Calculated properties

Calculations on a (100) slab of W2CoPt [I4/mmm] (7.5 Å thin film) with hybrid DFT (HSE06) yield a calculated band gap of 0.00 eV. With hybrid DFT (HSE06), we obtain for a 2D form of WTe2 [P-6m2] (number of layers: 1) a calculated band gap of 1.47 eV. Experiment gives WTe2 (1T' monolayer, Pmn21) a band gap of 0.06 eV (monolayer, film, ARPES).